GW (G0W0 from PBE) predicts that rutile HfO<sub>2</sub> [No. 136] has a calculated minimum direct energy gap of 5.754 eV. Experimentally, HfO2 (monoclinic, P21/c) has a smallest direct gap of 5.61 eV (powder, 300 K, diffuse reflectance).

PBEsol gives orthorhombic Ta<sub>3</sub>NbO<sub>10</sub> (tantalum niobium oxide) [No. 38] (biaxially strained by -0.8% in the (001) plane) a largest Ta–ligand distance in the first coordination shell of 1.982 Å and an out-of-plane strain normal to (001) of 0.566 %.

PET-OMAD-S (machine-learned potential) predicts that orthorhombic Cs<sub>2</sub>AgTaS<sub>4</sub> (cesium silver tantalum sulfide) [No. 70] (uniaxial [100] strain of -1.5%) has a cell volume per atom of 31.2 Å^3/atom. In the lab, unstrained Cs2AgTaS4 (Fddd) shows a volume of 32.40 Å³/atom (diffraction).

PBE predicts that orthorhombic Y<sub>3</sub>FeAs<sub>3</sub> (yttrium iron arsenide) [No. 64] has a cell volume per atom of 22.6 Å^3/atom.

HSE06 predicts that BaSrFeH6 [F-43m] has a calculated E<sub>gap</sub> of 3.26 eV.

HSE06 gives orthorhombic BaCaRu<sub>2</sub>O<sub>6</sub> (barium calcium ruthenium oxide) [No. 44] (fixed BaSrRu<sub>2</sub>O<sub>6</sub> cell) a net magnetic moment μ of 0.40 μB/atom.

PBE predicts that monoclinic Hf<sub>3</sub>WSi<sub>2</sub> (hafnium tungsten silicide) [No. 5] has a ρ<sub>calc</sub> of 12.26 g/cm3, an average distance from each atom to its closest neighbor of 2.647 Å, an a-axis length of 8.235 Å, a b-axis length of 6.353 Å, a c of 8.203 Å and a conventional unit cell angle β of 101.9 deg.

r2SCAN predicts that orthorhombic TaIrSi (tantalum iridium silicide) [No. 62] (remark: doubtful: it includes the strain energy of another functional's geometry) has an E<sub>form</sub> of -0.87 eV per atom.

r2SCAN+SOC gives monoclinic HfTi<sub>2</sub>N<sub>3</sub> (hafnium titanium nitride) [No. 10] a near-Fermi-level density of states (DOS, window half-width ≈ 0.4 eV) of 0.399 states/eV per atom.

r2SCAN predicts that CuAu-ordered GaAlN2 [P-4m2] has a calculated minimum direct energy gap of 3.369 eV.

MACE-MPA-0+D3(BJ) (machine-learned potential) gives orthorhombic YSc<sub>4</sub>N<sub>5</sub> (yttrium scandium nitride) [No. 71] a cell volume per atom of 11.9 Å^3/atom.

r2SCAN gives ferroelectric orthorhombic ZrO<sub>2</sub> a m<sub>h</sub>* (harmonic average over directions) of 1.933 mₑ.